Computed values

1. WCu5 (space group P6322): WC density of states within about 0.4 eV of the Fermi energy 0.658 states/eV per atom
2. SiC (space group P3m1): GW (G0W0@PBE) computed bandgap energy 2.59 eV [lab value: SiC (phase not stated): band gap 2.9 eV]
3. PbSb2Te4, 2D sheet: HSE03 E_vac − E_CBM 4.23 eV
4. Al2BiYO6 (space group I-42m): PBEsol0 computed bandgap energy 4.40 eV
5. CrBe12 (space group I4/mmm): SevenNet-0 (machine-learned potential) lowest ω_opt(Γ) (< 0 if imaginary) 182.0 cm-1
6. cubic perovskite yttrium monoaluminate: DFT-r2SCAN computed bandgap energy 3.38 eV
7. indium monoantimonide-I: PET-OMat-S (machine-learned potential) average volume per atom 36.5 A^3/atom [lab value: volume 34.12 Å³/atom (diffraction)]
8. Ru2ZrSrSi2 (space group P4mm): MACE-MPA-0 (machine-learned potential) (remark: without LO-TO splitting) highest optical phonon frequency at Γ 323 cm-1
9. orthorhombic magnesium silicon nitride (space group Pna21): DFT (LDA) average volume per atom 10.4 A^3/atom
10. CSi11 (space group C2): DFT-r2SCAN hole effective mass mh* harmonically averaged over directions 0.247 m_0
11. Hf2AlC MAX phase (space group P63/mmc): r2SCAN+rVV10 (remark: doubtful: it includes the strain energy of another functional's geometry) formation energy per atom -0.82 eV atom⁻¹
12. ZrGeSi2O8 (space group C2/m), (001) plane strained biaxially by +2.4%: DFT-PBE (remark: doubtful) conduction-band effective mass 0.93 m_0
13. LuSi (lutetium monosilicide) (space group Cmcm): PET-OMat-S (machine-learned potential) lowest ω_opt(Γ) (< 0 if imaginary) 107.7 cm-1
14. SnMn3N (space group R-3m): DFT-PBEsol (remark: doubtful: it includes the strain energy of another functional's geometry) formation energy per atom -0.34 eV atom⁻¹
15. W2SSe2Te (space group P3m1), P3m1 atomic arrangement with 5% mixed pairs: DFT-r2SCAN (remark: doubtful: it includes the strain energy of another functional's geometry) formation energy per atom -0.51 eV atom⁻¹
16. TiV2NbO8 (space group Pm): PET-OMat-S (machine-learned potential) (remark: doubtful: it relaxed to a cell whose proportions differ from the given one's by over 8%) lowest ω_opt(Γ) (< 0 if imaginary) 29.77 cm-1
17. MoWSe4, 2D sheet, in-plane strain: -1.2%, biaxial: SevenNet-0 (machine-learned potential) strain energy 3.923 meV atom⁻¹, mean in-plane 2D stress (positive = tensile) -1.682 N/m
18. Zn4CdMgO6 (space group P2/m), (001) plane strained biaxially by -1.6%: DFT-r2SCAN a 5.272 Å, cell parameter along the b axis 3.019 Å, cell parameter along the c axis 7.614 Å, density 6.772 g/cm³, average nearest-neighbor distance 2.124 Å, shortest Mg nearest-neighbour distance 2.135 Å
19. RuCoTiSi6 (space group I4mm): PET-OMat-S (machine-learned potential) formation energy per atom -0.34 eV atom⁻¹
20. Ca2SrF6 (space group I4/mmm), (001) plane strained biaxially by -2%: DFT-PBE (remark: without LO-TO splitting) highest optical phonon frequency at Γ 403 cm-1
21. Al2GaLuO6 (space group R3): DFT-PBE average volume per atom 10.3 A^3/atom
22. SnSe2 (space group P63mc), on the lattice of SnS2: PBE+D3(BJ) second-order elastic constant C44 21.64 GPa
23. W2NbTa2C5 (space group C2/m), under uniaxial strain of -1.5% in the [001] direction: DFT-r2SCAN density of states within about 0.2 eV of the Fermi energy 0.380 states/eV per atom, strain energy 3.348 meV atom⁻¹, stress along the uniaxial loading direction (positive for tension) -6.546 GPa
24. CoFe2 (space group Fmmm), -3% biaxial strain in the (001) plane, other dimensions held: MEAM (force field) strain energy 31.60 meV atom⁻¹, average in-plane normal stress (+ tensile, − compressive) -15.88 GPa